Calculated properties

According to r²SCAN, ordered Cs₀.₅K₀.₅AuCl₄ in C2 ([010]–[001] shear strain: +1.5%) (remark: doubtful) has an effective mass of electrons of 6.66 m_0.
At the GGA-PBEsol level, Cd₃P₂O₈ in P1̄ shows a polycrystalline transverse sound velocity of 2.079 km/s and a Debye characteristic temperature from elastic data of 294.6 K.
According to HSE, ZrPtSi3 in P2/m has an E_form of -0.72 eV atom⁻¹.
At the PET-OMAD-S (machine-learned potential) level, Pb2Zn2STe3 in R3m shows a volume of 32.3 Å³/atom.
According to AM05, Mg4Sn3S7 in Imm2 (at 2 GPa) has a computed energy gap of 0.22 eV.
According to r²SCAN, Ag₃HfH₇ in Fmm2 has a hole effective mass mh* harmonically averaged over directions of 0.544 m_0.
According to HSE, rocksalt indium(II) telluride (ε_[111] = +1.2%, uniaxial) has a density of states within about 0.2 eV of the Fermi energy of 0.440 states/eV per atom and a mean Fermi speed of 10.41 10⁵ m/s.
At the PET-MAD-S 1.6 (machine-learned potential) level, InGa6As5Bi2 in Imm2 shows an E_form of -0.28 eV atom⁻¹.
According to PET-OMAD-S (machine-learned potential), chalcopyrite copper aluminium ditelluride (biaxially strained by -3% in the (001) plane) has a volume of 26.3 Å³/atom.
According to DFT-LDA, ordered MoS₀.₅Se₀.₅Te in R3m (remark: doubtful: it includes the strain energy of another functional's geometry) has an E_form of -0.55 eV atom⁻¹.
According to GGA-PBEsol, EuAg in Pnma has a volume of 27.1 Å³/atom. Measurements on it find a volume of 29.95 Å³/atom (diffraction).
At the GGA-PBEsol level, CaGa₄O₇ in C2/c (ε_[010] = +1%, uniaxial) (remark: doubtful) shows a hole effective mass mh* harmonically averaged over directions of 1.693 m_0.
At the r²SCAN level, FePt₅ in P4/mmm shows a volume of 14.9 Å³/atom.
At the PET-OMat-S (machine-learned potential) level, Sr₂Pt₃ZnSb₄ in P4̄m2 shows an E_form of -0.70 eV atom⁻¹.
At the vdW-DF-cx level, Mg2C in Fm-3m (+2% uniaxial strain along [111], other dimensions held) shows a computed direct band gap of 1.054 eV.
According to r²SCAN, ordered Hg₀.₅Mg₀.₂₅Zn₀.₂₅Se in Ama2 has a volume of 26.9 Å³/atom.
According to GGA-PBEsol, Zr₄HgC₂Bi in P6̄m2 has an E_form of -0.73 eV atom⁻¹.
At the GGA-PBEsol level, MgAu₂SiTe₄ in I4̄2m shows a volume of 30.2 Å³/atom.
At the v2-sregTM level, Hf₂NbS₅Te in Cm (ε_[100] = -1%, uniaxial) shows a density of states within about 0.2 eV of the Fermi energy of 0.383 states/eV per atom.
According to r2SCAN+rVV10, SnVS₂Se₂ in P6̄m2 (remark: doubtful: it includes the strain energy of another functional's geometry) has an E_form of -0.46 eV atom⁻¹.
According to r²SCAN, Sr₃ZnO₄ in Amm2 (fixed Ba₃ZnO₄ cell) has a photon energy at which the absorption coefficient reaches 10 μm⁻¹ of 3.076 eV, a reflectivity at 589 nm of 11.94 %, a RI at 589 nm of 2.052, an optical extinction coefficient at a wavelength of 589 nm of 0.071, a RI at 193 nm of 1.677 and an optical extinction coefficient at a wavelength of 193 nm of 0.988.
According to GGA-PBEsol, CuAg3Si2Se6 in P1 (at 4 GPa) has a cell length a of 6.678 Å, a cell parameter along the b axis of 7.019 Å, a cell parameter along the c axis of 6.854 Å, a crystal density of 6.079 g/cm³, a nearest-neighbor distance averaged over all atoms of 2.336 Å and a shortest Si–X distance (X in the first shell) of 2.219 Å.
At the r²SCAN level, AgZn5 in Cmmm shows a volume of 14.6 Å³/atom.
At the HSE level, NaCu₂LaSb₂ in P3̄m1 (remark: doubtful: it includes the strain energy of another functional's geometry) shows an E_form of -0.71 eV atom⁻¹.
At the r²SCAN level, RbCdBiBr₆ in P312 shows an E_form of -1.30 eV atom⁻¹.
At the r²SCAN level, carborundum (SiC) in P4̄m2 shows a cell length a of 2.919 Å, a cell parameter along the c axis of 9.914 Å, a crystal density of 3.153 g/cm³ and a nearest-neighbor distance averaged over all atoms of 1.798 Å. When SiC (α, P63mc) is measured, the density is 3.2 g/cm³ (ceramic, sintered).
At the r²SCAN level, Ti₂SiMoC₄ in P3m1 shows a cell length a of 3.231 Å, a cell parameter along the c axis of 21.84 Å, a crystal density of 4.504 g/cm³ and a nearest-neighbor distance averaged over all atoms of 1.969 Å.
At the PBE0-1/3 level, Mg2AgBr5 in Cmcm shows a computed energy gap of 5.01 eV.
At the revTPSS level, Ru₃CoAl₄ in I4/mmm (biaxially strained by +1.5% in the (110) plane) shows a density of states within about 0.2 eV of the Fermi energy of 0.662 states/eV per atom.
At the r²SCAN level, ZnAc2O4 in I4/mmm shows a computed energy gap of 1.26 eV.
According to GGA-PBEsol, ordered Mg₀.₅Zn₀.₅S₀.₅Se₀.₅ in R3m (biaxially strained by -2% in the (101̄0) plane) has a cell length a of 4.035 Å, a cell parameter along the c axis of 19.15 Å, a crystal density of 3.779 g/cm³, a nearest-neighbor distance averaged over all atoms of 2.367 Å, a shortest S–X distance (X in the first shell) of 2.307 Å and a longest S bond length in the first coordination shell of 2.425 Å.
At the HSE level, CoPdHf₃Si₄ in Cm shows a volume of 15.5 Å³/atom.